At the HSE06 level, Tl3AsSe3 [R3m] shows a calculated minimum vertical band gap of 1.303 eV. Experiment gives Tl3AsSe3 (R3m) a band gap of 1.3 eV. At the PBEsol level, ordered Si$_{0.5}$Ge$_{0.5}$ [Imm2] (+1% biaxial strain parallel to (010), zero out-of-plane strain) shows a calculated bandgap of 0.33 eV. When Si0.5Ge0.5 (alloy, amorphous) is measured, the optical gap is 1.45 eV (film, hydrogenated a-Si,Ge:H, about 50 at.% Ge, glow discharge, Tauc plot). According to MACE-MPA-0 (machine-learned potential), TiMoRu$_{3}$Co$_{3}$ [P4mm] has a formation energy of -0.11 eV/atom. At the PBEsol level, BaAg$_{2}$As$_{2}$ [I4/mmm] (+4.5% strain applied along the [100] axis) shows an average volume per atom of 23.1 A^3/atom. Experimentally, unstrained BaAg2As2 (I4/mmm) has a volume of 23.02 Å³/atom (295 K, diffraction).